Within SevenNet-l3i5 (machine-learned potential), Co2SiO4 (space group Fd-3m) is found to have a V/N of 9.9 Å3/atom. Experimentally, Co2SiO4 (Pnma) has a volume of 10.56 Å³/atom (300 K, diffraction).
TiV2NbO8 (space group Pm) (-1% biaxial strain in the (010) plane) was studied in DFT (PBEsol), where its unit cell dimension a equals 6.018 angstrom, its length of lattice vector b equals 3.895 angstrom, its cell length c equals 8.480 angstrom, its ρ equals 3.097 g/cm3, its average distance from each atom to its closest neighbor equals 1.826 angstrom and its minimum first-shell distance around V equals 1.742 angstrom.
CsCl-type CuSc was studied in DFT (PBEsol), where its bulk elastic modulus equals 100 GPa.
Within SevenNet-l3i5 (machine-learned potential), AlC$_2$GeSc$_4$ (space group P$\bar{6}$m2, #187) (remark: without LO-TO splitting) is found to have an ω$_{max}$(Γ) of 552 cm^-1.
HfO$_6$SnSr$_2$ (space group Fm$\bar{3}$m, #225) was studied in DFT (PBE), where its V/N equals 14.0 Å3/atom.
Within DFT (PBEsol), pyrite-type MgTe$_2$ ((111) in-plane biaxial strain of +3%, no out-of-plane cell relaxation) (remark: doubtful) is found to have an ε$_s$ of 15.4.
Cd2PCl (space group P3m1) was studied in DFT (PBE) (remark: without LO-TO splitting), where its ω$_{max}$(Γ) equals 290 cm^-1.
LaAlGe (space group I41md) was studied in revTPSS, where its calculated E$_{gap}$ equals 0.00 eV. When it is measured, the band gap is 0 eV (a metal, no gap).
Within HSEsol, Mg$_4$N$_4$Ti (space group P$\bar{4}$3m, #215) (with the lattice vectors of Mg$_4$ZrN$_4$) is found to have a calculated E$_{gap}$ of 3.35 eV.
Mn3Sn (space group P63/mmc) (spins alternating (0001) planes) was studied in revTPSS, where its total magnetic moment per atom equals 0.00 Bohr magnetons per atom.
Within r2SCAN meta-GGA, CsCl-type CaTl (under +2.25% shear between [001] and [110]) is found to have a density of states within about 0.2 eV of the Fermi energy of 0.451 states/eV per atom, an average electron speed at the Fermi level of 10.00 10⁵ m/s, an energy relative to the unstrained structure of 1.473 meV per atom and a τ of 0.730 GPa.
Sc4HgPb (space group P-6m2) was studied in SevenNet-0 (machine-learned potential), where its V/N equals 23.5 Å3/atom.
diamond-cubic Ge (space group Fd$\bar{3}$m, #227) was studied in DFT (PBE), where its V/N equals 23.9 Å3/atom. In experiments on it, the volume is 22.63 Å³/atom (diffraction).
Within DFT-LDA, AlLuO$_6$Sc$_2$ (space group R3, #146) is found to have an effective mass of electrons of 3.38 mₑ.
Within DFT (PBE), AlBN$_2$ (space group P3m1, #156) (under +2.25% shear between [1$\bar{1}$00] and [11$\bar{2}$0]) is found to have an average distance from each atom to its closest neighbor of 1.640 angstrom, a minimum first-shell distance around B of 1.523 angstrom and a longest center-to-vertex distance in the B coordination polyhedron of 1.523 angstrom.
A 2D sheet of GeSb$_2$Te$_4$ was studied in DFT (PBEsol) (remark: doubtful), where its E$_{vac}$ − E$_{VBM}$ equals 4.55 eV.
Within optB88-vdW, AuSb$_2$ (space group Fm$\bar{3}$m, #225) is found to have a density of states within about 0.2 eV of the Fermi energy of 0.325 states/eV per atom, an average electron speed at the Fermi level of 11.15 10⁵ m/s, an elastic tensor component C$_{11}$ of 80.99 GPa, an elastic tensor component C$_{12}$ of 67.14 GPa and an elastic tensor component C$_{44}$ of -8.43 GPa.
Within DFT (PBE), Se$_2$V (space group P$\bar{3}$m1, #164) (with the lattice vectors of SnSe$_2$) is found to have a density of states within about 0.2 eV of the Fermi energy of 1.166 states/eV per atom, a spin polarization P close to the Fermi level of 81.46 % and a largest local spin magnetic moment μ$_{spin}$ of 1.844 μ_B.
Within DFT (PBE), TaNbCo6Al4 (space group Pmm2) is found to have an E$_{form}$ of -0.42 eV/atom.
Within DFT (PBE), L12 InPt$_3$ (space group Pm$\bar{3}$m, #221) is found to have a density of states within about 0.2 eV of the Fermi energy of 0.778 states/eV per atom, an average electron speed at the Fermi level of 3.844 10⁵ m/s, a Hill-averaged shear modulus G$_H$ of 64.49 GPa, a Hill-averaged Young's modulus of 174.4 GPa, an elastic tensor component C$_{11}$ of 257.2 GPa and an elastic tensor component C$_{12}$ of 166.9 GPa.
MoTe$_8$W$_3$ (space group P$\bar{6}$m2, #187) was studied in LDA (VWN), where its calculated E$_{gap}$ equals 0.73 eV.
ZrSe (space group P63/mmc) was studied in MACE-MPA-0 (machine-learned potential), where its wavenumber of the lowest-lying optical phonon at the Brillouin zone centre (negative if imaginary) equals 133.8 cm^-1.
Within rigid-ion Morse (force field), Cu$_2$O (space group Pn$\bar{3}$m, #224) is found to have a wavenumber of the lowest-lying optical phonon at the Brillouin zone centre (negative if imaginary) of -32.60 cm^-1.
B4N3As (space group P-6m2) was studied in RPBE+D3, where its V/N equals 11.7 Å3/atom.